Simulation summary

As measured, Fe2AlB2 (Cmmm) has a saturation moment per atom of 0.48 μB (2 K, saturation magnetisation). At the PBEsol level, Fe$_2$AlB$_2$ MAB phase shows a total magnetic moment per atom of 0.47 μ_B/atom.